DFT results

LiTiZnGa [Pmmm] by PBEsol => atomic volume 15 Å³ per atom
NiAs-type palladium monotelluride, -0.75% strain applied along the [0001] axis by HISS => atomic volume 21 Å³ per atom; vs experiment: unstrained PdTe (P63/mmc): volume = 21.17 Å³/atom (diffraction)